Compound; Space group; Case; Theory; Remark; Computed smallest direct gap [eV]; experiment
δ-erbium(III) sulfide; P2_1/m, monoclinic; -; HSE06+D3; 4f levels left out; 2.18; band gap = 2.58 eV (monoclinic, single crystal)
monoclinic Li2MoO3(TeO3); P2_1/c, monoclinic; -; r²SCANh; -; 4.25; -
orthorhombic Bi2ZnB2O7 (bismuth zinc oxyborate); Pba2, orthorhombic; r2SCAN-optimized structure; PBEsol-1/2; -; 4.54; -
monoclinic Pb3BiV3O12; Cc, monoclinic; -; optB88-vdW; -; 2.70; -
monoclinic Li2In2GeSe6; Cc, monoclinic; -; HSE06 hybrid DFT; -; 2.18; band gap = 2.3 eV
Mn3Al2Si3O12; Ia-3d; -; LAK; -; 3.95; -
cubic Bi4Si3O12 (bismuth orthosilicate); I-43d, cubic; -; r²SCAN+D3; -; 4.65; optical gap = 4.35 eV (single crystal, transmission cut-off wavelength)
rhombohedral KBiSe2; R-3m, rhombohedral; geometry: r2SCAN-rVV10; QSGW; -; 2.58; KBiSe2 (alloy, Fm-3m): band gap = 0.84 eV (diffuse reflectance)
hexagonal La3CuGeSe7; P6_3, hexagonal; -; HSEsol; -; 2.22; band gap = 2.0 eV (hexagonal, approximate value)
rock-salt calcium selenide; Fm-3m, cubic; geometry: r2SCAN-rVV10; r²SCANh; -; 4.07; smallest direct gap = 4.9 eV (NaCl type, single crystal, 2 K, direct gap at X point)
skutterudite CoAs3; Im-3; on the r2SCAN structure; CAM-B3LYP; -; 2.85; band gap = 0.25 eV (thermal gap, approximate)
hexagonal RbSc(SeO3)2; P6_3mc, hexagonal; r2SCAN-optimized structure; LC-ωPBE; -; 11.56; optical gap = 4.9 eV (298 K, UV-vis diffuse reflectance)
CeOs4P12; Im-3; -; HSE06 hybrid DFT; -; 0.34; optical gap = 0.3 eV (filled skutterudite, optical)
Na3Sn2ClF6; R-3c; -; vdW-DF-cx; -; 3.45; -
tetragonal ZnSnSb2 (zinc tin antimonide); I-42d, tetragonal; -; HSE06 hybrid DFT; -; 0.49; band gap = 0.4 eV (chalcopyrite)
monoclinic NaSmP2S6; P2_1/c, monoclinic; r2SCAN-optimized structure; CAM-B3LYP; 4f levels left out; 6.80; -
OsO4; C2/c; -; HSEsol; -; 5.10; -
orthorhombic TlPbI3 (thallium lead iodide); Cmcm, orthorhombic; -; HSE06 hybrid DFT; -; 2.87; band gap = 2.3 eV
zircon-type neodymium vanadate; -; -; HSE06 hybrid DFT; 4f levels left out; 4.61; optical gap = 3.72 eV (at room temperature, by reflectance and optical absorption, on a single crystal)
hexagonal perovskite Ba5Ta4O15; -; r2SCAN-optimized structure; DD-RSH-CAM with spin-orbit coupling; -; 5.56; -
monoclinic NiPS3 (nickel phosphorus trisulfide); C2/m, monoclinic; -; r2SCAN meta-GGA; -; 1.74; optical gap = 1.8 eV (roughly, the onset of absorption above weak d–d peaks, between 10 and 400 K, by spectroscopic ellipsometry, on a single crystal)
cubic MgCr2O4 (magnesium chromite); Fd-3m, cubic; -; GGA-PBE; -; 1.78; MgCr2O4 (Fd-3m): band gap = 3.1 eV (nanostructure)
monoclinic K2FeGe3Se8; P2_1, monoclinic; -; r²SCAN+rVV10; -; 0.81; band gap = 1.95 eV (monoclinic)
monoclinic Cs3Nb2AsSe11; Cc, monoclinic; -; BLYP; -; 1.26; -
3C-gallium phosphide; -; r2SCAN-optimized structure; QSGW with the vertex; -; 2.90; smallest direct gap = 2.8 eV (zincblende, 0 K)
rhombohedral lanthanum aluminate; -; -; B3LYP; -; 6.00; band gap = 5.6 eV (perovskite)
cubic thallium cadmium sulfate; -; -; vdW-DF3-opt2; -; 4.39; -
BiSeI; Pnma; on the r2SCAN+rVV10 structure; mTASK; -; 2.57; BiSeI (Pnma): smallest direct gap = 1.39 eV (film, room-temperature photoluminescence peak)
trigonal Bi4GeTe7; P-3m1, trigonal; -; HSE06 hybrid DFT; -; 1.29; band gap = 0.21 eV (electrical resistivity)
orthorhombic CsErZnSe3; Cmcm, orthorhombic; geometry: r2SCAN-rVV10; B3LYP; 4f levels left out; 3.50; optical gap = 2.56 eV (for the face normal to the 10.9 Å axis, at an unstated temperature, by optical absorption, on a single crystal)
monoclinic Sn2P2Se6 (tin selenohypodiphosphate); P2_1/c, monoclinic; geometry: r2SCAN-rVV10; evGW0; -; 2.19; band gap = 1.73 eV (single crystal)
orthorhombic strontium hafnate; Pnma, orthorhombic; r2SCAN-optimized structure; DD-r²SCANH with spin-orbit coupling; -; 6.85; SrHfO3 (Pnma): band gap = 6.1 eV (film, spectroscopic ellipsometry)